Simulation summary

## 3R-cuprous chromite
r2SCAN+U results
G (polycrystalline average): 61.3 GPa
E (polycrystalline average): 165 GPa
isotropic Poisson ratio ν: 0.342
C11: 243 GPa
C12: 81.8 GPa
C13: 134 GPa
observed: C11 242 GPa (experimental value quoted from Aktas et al.)

## europium hexaboride (space group No. 221)
vdW-DF2 results
a: 4.189 Å
observed: a = 4.187 Å (CaB6 type, single crystal, X-ray diffraction)

## Ce3Ga3Ge2O10S3 (space group No. 190)
vdW-DF2 results
a: 10.417 Å
unit cell dimension c: 7.582 Å

## rock-salt potassium fluoride
rev-vdW-DF2 results
enthalpy of formation: -2.85 eV per atom
observed: formation enthalpy -576.27 kJ/mol (298 K)

## La4InSbS9 (space group P41212), on the r2SCAN structure
hybrid DFT (HSE06) results
theoretical minimum vertical gap between the valence and conduction bands: 3.20 eV
observed: optical gap 2.07 eV

## rhombohedral bismuth ferrite
revPBE results
a: 5.664 Å
unit cell dimension c: 14.275 Å
observed: a = 5.578, c = 13.865 Å (powder XRD)

## B2 ScCu
LAK results
volume per atom: 17.7 Å^3/atom
observed: volume 17.26 Å³/atom (diffraction)

## BaTi4O9 (space group Pmmn)
r2SCANh results
theoretical E_g: 4.15 eV
observed: band gap 3.7 eV

## hexagonal tungsten carbide (space group No. 187)
r2SCAN+rVV10 results
longitudinal sound velocity: 7.20 km/s
speed of sound (shear): 4.38 km/s
Θ_D: 659 K
observed: longitudinal speed of sound 6.89 km/s (ultrasonic), transverse speed of sound 3980 m/s, or 3.98 km/s, Debye temperature 621 K (calorimetric, per gram-atom basis, average or preferred value, low-temperature heat capacity)

## Lu5Sn3 (space group No. 193)
DFT (LDA) results
enthalpy of formation: -0.71 eV per atom

## hexagonal sodium antimonide (space group No. 194)
r2SCAN+D4 results
enthalpy of formation: -0.56 eV per atom
observed: formation enthalpy -219.5 kJ/mol (298 K)

## In4Te3 (space group Pnnm)
r2SCAN+rVV10 results
enthalpy of formation: -0.38 eV per atom
observed: formation enthalpy -235.5 kJ/mol (powder, 298.15 K, bomb calorimetry of the reaction with Te to InTe)

## sodium sulfite (space group No. 147)
vdW-DF-cx results
volume per atom: 13.4 Å^3/atom
observed: volume 13.10 Å³/atom (diffraction)

## defect chalcopyrite HgGa2S4 (space group I-4)
PBE+D3 results
enthalpy of formation: -0.58 eV per atom

## calcite-type zinc carbonate
BLYP results
C33: 135 GPa
C44: 30.4 GPa
C66: 51.6 GPa

## Hg3AsS4Br (space group P63mc)
DFT (PBE) results
enthalpy of formation: -0.21 eV per atom